1. GeSnC2 (P-6m2): rev-vdW-DF2 (remark: doubtful) lattice constant c 6.806 Å
2. chalcopyrite CuInS2 (I-42d), -1% biaxial strain in the (100) plane: PBE lattice constant c 11.12 Å, density 4.640 g/cm³, mean distance to the nearest neighbour 2.371 Å, shortest distance from In to its first shell of neighbours 2.513 Å, longest distance from In to its first shell of neighbours 2.515 Å, strain normal to the (100) plane 1.284 % [experiment: unstrained CuInS2 (chalcopyrite, I-42d): c = 11.141 Å, density = 4.75 g/cm³]
3. FeCrCN (P3m1), -0.8% biaxial strain in the (0001) plane: PBE (remark: doubtful) lattice constant c 4.091 Å, longest distance from N to its first shell of neighbours 2.098 Å, strain normal to the (0001) plane 0.769 %
4. Zr5Al2C3 (R-3m), -0.8% biaxial strain in the (11-20) plane: PBEsol lattice constant c 51.02 Å, density 5.673 g/cm³, mean distance to the nearest neighbour 2.409 Å, shortest distance from C to its first shell of neighbours 2.229 Å, longest distance from C to its first shell of neighbours 2.364 Å, strain normal to the (11-20) plane 0.411 %
5. Pb2CO2 (I-4m2): PBE+D3(BJ) (remark: doubtful) lattice constant c 12.15 Å
6. Fe2Si3 (P-4c2), +0.75% uniaxial strain along [100]: PBEsol lattice constant c 8.367 Å, density 5.574 g/cm³, mean distance to the nearest neighbour 2.197 Å, shortest distance from Si to its first shell of neighbours 2.181 Å, longest distance from Si to its first shell of neighbours 2.434 Å, mean transverse strain -0.293 %
7. rhombohedral bismuth iron oxide (R3c), -3% biaxial strain in the (10-10) plane: PBE (remark: not the ground state) lattice constant c 13.46 Å, density 8.671 g/cm³, mean distance to the nearest neighbour 2.047 Å, longest distance from Bi to its first shell of neighbours 2.502 Å, strain normal to the (10-10) plane 2.494 % [experiment: unstrained BiFeO3 (R3c): a = 5.578, c = 13.865 Å (powder XRD), density = 8.38 g/cm³ (bulk)]
8. Zn4PdPtLi2 (R-3m), -2% uniaxial strain along [11-20]: LDA lattice constant c 20.60 Å, density 9.151 g/cm³, mean distance to the nearest neighbour 2.565 Å, shortest distance from Pd to its first shell of neighbours 2.568 Å, longest distance from Pd to its first shell of neighbours 2.572 Å, mean transverse strain 0.940 %